Simulation summary

Task: estimate the MACE-MPA-0 (machine-learned potential) result for YNbO4 [P2/c].
Answer: incompressibility 143 GPa

Q: What does GGA-PBE give for HfZr3CN3 [R3m]?
A: The N(E) within ~0.2 eV of E_F is 0.303 states/eV per atom.

Task: estimate the rev-vdW-DF2 result for TaNbO4 [Pmmm].
Answer: N(E) within ~0.4 eV of E_F 0.415 states/eV per atom

Q: What does HSE06 hybrid DFT give for K2TaNbO6 [P4/mmm] (+4.5% uniaxial strain along [100], other dimensions held)?
A: The theoretical direct gap E_g,dir is 3.241 eV.

Task: estimate the MACE-MPA-0 (machine-learned potential) result for NbVO5 [Cm] (-1.2% biaxial strain in the (010) plane).
Answer: volume 13.5 A^3/atom

Task: estimate the SevenNet-0 (machine-learned potential) result for a nanosheet of HfSiTe (+1% in-plane biaxial strain).
Answer: lowest zone-center optical phonon frequency (negative if imaginary) 41.63 cm-1

Q: What does PBE+U give for Na2Co2SeO6 [C2/m]?
A: The ΔH_f is -1.49 eV per atom.

Task: estimate the HSE06 hybrid DFT result for 2H-CuInO2 (under 8 GPa).
Answer: theoretical electronic band gap 1.81 eV

Task: estimate the r2SCAN+D3(BJ) result for CuTe [P63/mmc].
Answer: ΔH_f 0.01 eV per atom
In experiments on CuTe (Pmmn), the formation enthalpy is -23.5 kJ/mol (give or take 0.016, at 298 K, from the electromotive force of cells).

Task: estimate the r2SCAN meta-GGA result for WS3 [P4/ncc].
Answer: theoretical direct gap E_g,dir 1.081 eV

Q: What does GGA-PBEsol give for PdPtSbNa [P3m1] (remark: doubtful: it includes the strain energy of another functional's geometry)?
A: The ΔH_f is -0.10 eV per atom.

Q: What does HSE06@PBE give for W2SSeTe2 [P3m1] (+1.5% (0001) biaxial strain)?
A: The theoretical electronic band gap is 0.72 eV.

Q: What does PBE+D3(BJ) give for W3MoS4Se4 [P3m1] (-1% (0001) biaxial strain)?
A: The out-of-plane strain normal to (0001) is 0.369 %.

Q: What does SevenNet-l3i5 (machine-learned potential) give for ScCu2InO4 [C2/m]?
A: The volume is 13.6 A^3/atom.

Task: estimate the r2SCAN meta-GGA result for La2ScAlO6 [I4/m] (under 4 GPa).
Answer: cell parameter a 5.481 Å, c 7.845 Å, crystallographic density D_x 6.281 g/cm3, mean distance to the closest neighbouring atom 2.024 Å and average distance from the La site to its 4 nearest neighbors 2.481 Å

Q: What does PET-OMat-S (machine-learned potential) give for Ta2NbCN2 [Imm2] (-1% (001) biaxial strain)?
A: The volume is 11.7 A^3/atom.